crystal, space group, system, theory, remark, calculated smallest direct gap [eV], experiment
tetragonal MgZnCl₄, P-4m2, +2% uniaxial strain along [110], GW (G0W0 from PBE), -, 6.690, -
Y2InGaO6, P-6m2, +2.4% shear strain between [11-20] and [0001], PBE0@PBE, -, 4.667, -
wurtzite InAs, P63mc, -, r2SCAN+D3(BJ), -, 0.178, "InAs (wurtzite, P63mc): band gap = 0.48 eV (nanostructure, 10 K, polarized photocurrent spectroscopy)"
HfTiPt2S8, C2/m, -, DFT-HSE06, -, 1.554, -
orthorhombic Cd₅SeTe₄, Imm2, -, HSE06@PBE, -, 1.190, "Cd5SeTe4 (alloy, F-43m): band gap = 1.43 eV (photoluminescence)"
orthorhombic SrPbGeO₄, P2₁2₁2₁, -, HSE06@PBE, "doubtful: the k-points may have missed a band edge, or a crossing of bands", 4.854, -
monoclinic Pb₃Cd₂Se₅, C2/m, -1% biaxial strain in the (001) plane, HSE06@PBE, -, 1.481, -
Pb2SnSSe2, Immm, "+1.5% uniaxial strain along [100], other dimensions held", DFT-PBE, doubtful: the gap is so narrow that the bands may be crossed or inverted, 0.135, -
monoclinic Sn₂HfGeN₄, Cm, +2.25% uniaxial strain along [100], HSE06@PBE, -, 2.339, -
Sc2InGaY2N6, C2, -, DFT (LDA), -, 1.397, -
In2Ga2Se3Te, P3m1, "-2.4% biaxial strain in the (0001) plane, other dimensions held", PBE+D3, -, 0.649, -
cubic Bi₂O₃, Fd-3m, "+1% biaxial strain in the (111) plane, other dimensions held", DFT (LDA), -, 2.297, "unstrained Bi2O3 (β, tetragonal, P-421c): band gap = 2.58 eV"
trigonal Sr₃SiSe, P3m1, at 4 GPa, r2SCANh, -, 1.222, -
tetragonal AgAlS₂, I-42d, on the lattice of AgAlSe2, revPBE+D3(BJ), -, 1.561, "AgAlS2 (I-42d): band gap = 3.19 eV (the energy of the direct band-edge exciton, at 300 K, by thermoreflectance spectroscopy, on a single crystal)"
příbramite (CuSbSe₂), -, +1.2% biaxial strain in the (010) plane, PBEsol0, -, 1.901, -
monoclinic Sn₂Ge₃SSe₄, Cm, -, DFT-r2SCAN, -, 0.173, -
Cs2BrI, P4/mmm, -, DFT-PBEsol, -, 3.989, -
cubic Ca₃PBi, Pm-3m, -, HSEsol, -, 0.620, -
monoclinic Pb₂LaNbO₆, C2/m, -, HSE06@PBE, -, 3.196, -
orthorhombic perovskite BaTiO₃, -, +2% biaxial strain in the (100) plane, GW (G0W0 from PBE), -, 4.620, "unstrained BaTiO3 (tetragonal, P4mm): smallest direct gap = 3.13 eV (single crystal, 298 K, from k^2 extrapolation, optical absorption edge)"
LaAgOS, P3m1, "+1.6% biaxial strain in the (0001) plane, other dimensions held", RPBE, -, 0.437, -
monoclinic In₂Al₃P₂As₃, Cm, +2.4% uniaxial strain along [001], HSE06@PBE, -, 1.579, -
14H-SiC, P3m1, -3% biaxial strain in the (10-10) plane, revPBE, -, 2.771, "unstrained SiC (3C, F-43m): smallest direct gap = 6.0 eV (298 K)"
orthorhombic Hf₃ZrO₈, Amm2, -0.75% biaxial strain in the (010) plane, rev-vdW-DF2, -, 4.575, -
monoclinic Mg₂GeHfO₆, Cc, -, HSE06@PBE, -, 5.025, -
triclinic MgH₂MoO₅, P-1, -1% uniaxial strain along [001], DFT-PBE, -, 4.127, -
trigonal WMoS₃Te, P3m1, +1.5% biaxial strain in the (0001) plane, PBE+D3(BJ), -, 1.037, -
trigonal ZrSn₄S₁₀, P-3m1, -, HSE06@PBE, -, 2.364, -
tetragonal Sr₂TiPbO₆, I4/m, -, DFT-PBEsol, -, 1.502, -
BaHfS3, P4mm, -, DFT-PBE, -, 1.115, -
rhombohedral InAlO₃, R3c, +4.5% biaxial strain in the (0001) plane, PBE0@PBE, -, 3.914, -
orthorhombic ZrGeTe₄, Cmc2₁, -, HSE06@PBE, -, 0.787, -